First-principles data

hexagonal Cs2W3O9(TeO3) [P6_3]
functional: PBE0
remark: of the electrons alone, at long wavelengths
refractive index (RI): 1.93
Δn: 0.143

Sr5Nb4O15 [P-3c1]
functional: B3LYP
remark: of the electrons alone, at long wavelengths
refractive index (RI): 2.05
Δn: 0.131

trigonal (NH4)6Sb4(SO4)3F12 [P3]
functional: revPBE
remark: it relaxed far from the starting structure; of the electrons alone, at long wavelengths
refractive index (RI): 1.47
Δn: 0.0177

cubic NaBrO3 [P2_13]
functional: r²SCANh
remark: of the electrons alone, at long wavelengths
refractive index (RI): 1.61
Δn: 0.000
measured: refractive index 1.617 (cubic, single crystal, at 579 nm)

α-NbO2 [I41/a]
functional: r²SCANh
remark: of the electrons alone, at long wavelengths
refractive index (RI): 2.73
Δn: 0.186

cubic Sr(NO3)2 [Pa-3]
functional: LDA
remark: of the electrons alone, at long wavelengths
refractive index (RI): 1.65
Δn: 0.000
measured: refractive index 1.587 (powder, at 589 nm, grain immersion)

scheelite-type SrWO4
functional: PBE0
remark: of the electrons alone, at long wavelengths
refractive index (RI): 1.78
Δn: 0.00603
measured: refractive index 1.8947 (scheelite, single crystal, at 589.3 nm, in the basal plane, minimum deviation prism)

orthorhombic NbSbO4 [Pna2_1], after r2SCAN+rVV10 structural relaxation
functional: r²SCAN
remark: of the electrons alone, at long wavelengths
refractive index (RI): 2.40
Δn: 0.0545
measured: refractive index 2.3977 (stibiocolumbite, at 589 nm, least principal value, natural mineral, may contain Ta)

alpha-GeS, after r2SCAN+rVV10 structural relaxation
functional: r²SCAN+rVV10 with independent particles and r²SCAN+rVV10's gap
remark: at long wavelengths
refractive index (RI): 3.36
Δn: 0.0738
measured: refractive index 3.267 (at 589 nm)

chalcopyrite CdSnP2 [I-42d]
functional: r²SCAN+D3
remark: of the electrons alone, at long wavelengths
refractive index (RI): 3.25
Δn: 0.0441
measured: refractive index 3.1 (chalcopyrite, at 1600 nm)

rhombohedral Ba3Cr2O8 [R-3m], geometry optimized at the r²SCAN+U level
functional: r²SCAN+U with independent particles and r²SCAN+U's gap
remark: at long wavelengths
refractive index (RI): 2.27
Δn: 0.0774

tetragonal BaO2 [I4/mmm]
functional: GGA-PBEsol
remark: of the electrons alone, at long wavelengths
refractive index (RI): 1.92
Δn: 0.0668
measured: refractive index 1.85 (at 589 nm, greatest principal value)

orthoferrite TmFeO3
functional: HSEsol
remark: of the electrons alone, at long wavelengths
refractive index (RI): 2.24
Δn: 0.0604

cubic BaF2 [Fm-3m], on the r2SCAN structure
functional: HSE
remark: on the structure from r²SCAN, of the electrons alone, at long wavelengths
refractive index (RI): 1.48
Δn: 0.000
measured: refractive index 1.42 (at 10000 nm)

powellite (CaMoO4)
functional: B3LYP
remark: of the electrons alone, at long wavelengths
refractive index (RI): 1.86
Δn: 0.00245
measured: refractive index 1.974 (powellite, tetragonal, at 589 nm), size of the birefringence 0.011 (powellite, at 589 nm)

orthorhombic SmAlO3 [Pnma]
functional: HSE06+D3
remark: of the electrons alone, at long wavelengths
refractive index (RI): 1.99
Δn: 0.0344